First-principles data

When trigonal ordered Cd0.5Zn0.5O (P3m1) (+1% biaxial strain in the (0001) plane) is calculated with MACE-MPA-0 (machine-learned potential) (remark: without LO-TO splitting), the ω_max(Γ) is 503 1/cm.

When hexagonal CaCuP (calcium copper phosphide) (P6_3/mmc) (-1.5% uniaxial strain along [0001]) is calculated with r²SCAN (remark: without LO-TO splitting), the ω_max(Γ) is 300 1/cm.

When rhombohedral bismuth antimonide (BiSb) (R3m) is calculated with GGA-PBEsol (remark: without LO-TO splitting), the ω_max(Γ) is 121 1/cm.

We ran SevenNet-l3i5 (machine-learned potential) on Sn2GePb5 (P3m1) (remark: doubtful: it relaxed to a cell whose proportions differ from the given one's by over 8%; without LO-TO splitting) and found that its ω_max(Γ) is 162 1/cm.

When a free-standing 2D crystal of WSeTe (+4.5% biaxial strain in its plane) is calculated with Stillinger-Weber (force field) (remark: without LO-TO splitting), the ω_max(Γ) is 344 1/cm.

When cubic Sn4GeC3 (P-43m) is calculated with MACE-MPA-0 (machine-learned potential) (remark: without LO-TO splitting), the ω_max(Γ) is 493 1/cm.

When periclase (magnesium oxide) (+2% uniaxial strain along [111]) is calculated with GGA-PBEsol (remark: without LO-TO splitting), the ω_max(Γ) is 380 1/cm. Experimentally, unstrained MgO (rocksalt, Fm-3m) has a highest zone-centre phonon of 401 cm⁻¹ (powder, IR absorption).

When NiAs-type RhBi (P6_3/mmc) is calculated with PET-OMat-S (machine-learned potential) (remark: without LO-TO splitting), the ω_max(Γ) is 179 1/cm.

We ran vdW-DF-C09 on hexagonal B2NP (P-6m2) (remark: without LO-TO splitting) and found that its ω_max(Γ) is 1356 1/cm.

We ran optB86b-vdW on a sheet of TaTe2 (remark: without LO-TO splitting) and found that its ω_max(Γ) is 221 1/cm.

When monoclinic Ti-Nb compound TiNb3 (P2/m) is calculated with MACE-MPA-0 (machine-learned potential) (remark: without LO-TO splitting), the ω_max(Γ) is 170 1/cm.

We ran GFN1-xTB (tight binding) on B31 nickel monosilicide (+2.4% uniaxial strain along [001], other dimensions held) (remark: doubtful: it relaxed to a cell whose proportions differ from the given one's by over 8%; without LO-TO splitting) and found that its ω_max(Γ) is 286 1/cm. Experiment gives NiSi (Pnma) a highest zone-centre phonon of 398 cm⁻¹ (film, Raman scattering at room temperature).

We ran MACE-MPA-0 (machine-learned potential) on alpha-scandium (remark: without LO-TO splitting) and found that its ω_max(Γ) is 224 1/cm. When it is measured, the highest zone-centre phonon is 230.5 cm⁻¹ (inelastic neutron scattering).

When trigonal B2Al4NAs5 (P3m1) is calculated with PET-MAD-S 1.6 (machine-learned potential) (remark: without LO-TO splitting), the ω_max(Γ) is 784 1/cm.

We ran MACE-MPA-0 (machine-learned potential) on Pb2SnTiO6 (R3m) (remark: without LO-TO splitting) and found that its ω_max(Γ) is 720 1/cm.

When trigonal Bi6TeSe5 (P3m1) is calculated with GFN1-xTB (tight binding) (remark: without LO-TO splitting), the ω_max(Γ) is 218 1/cm.

We ran PET-OMat-S (machine-learned potential) on cubic Ni-Pt compound Ni3Pt (Pm-3m) (on the lattice of Ni3Fe) (remark: without LO-TO splitting) and found that its ω_max(Γ) is 317 1/cm.

When monoclinic In2GeSiO7 (Cm) is calculated with SevenNet-0 (machine-learned potential) (remark: without LO-TO splitting), the ω_max(Γ) is 1033 1/cm.

We ran PET-OMat-S (machine-learned potential) on orthorhombic Ni3AgCu2Ge2 (nickel silver copper germanide) (Pmm2) (remark: without LO-TO splitting) and found that its ω_max(Γ) is 255 1/cm.

We ran GGA-PBE on tetragonal Hf-Ta compound HfTa (P4/mmm) (remark: without LO-TO splitting) and found that its ω_max(Γ) is 95 1/cm.

When tetragonal ZnSbAsO (P4/nmm) is calculated with SevenNet-0 (machine-learned potential) (remark: without LO-TO splitting), the ω_max(Γ) is 243 1/cm.

We ran PET-OMAD-S+D3(BJ) (machine-learned potential) on wurtzite copper(I) chloride (+0.8% uniaxial strain along [1-100]) (remark: without LO-TO splitting) and found that its ω_max(Γ) is 293 1/cm. Experiment gives unstrained CuCl (F-43m) a highest zone-centre phonon of 173 cm⁻¹ (single crystal, 80 K, Raman).

We ran GGA-PBEsol on cubic cesium hexafluoroaluminate (+1% uniaxial strain along [110]) (remark: without LO-TO splitting) and found that its ω_max(Γ) is 548 1/cm.

When tetragonal ordered Sn0.5Ge0.5O (P4/nmm) (-1.5% biaxial strain in the (001) plane) is calculated with LDA (remark: without LO-TO splitting), the ω_max(Γ) is 564 1/cm.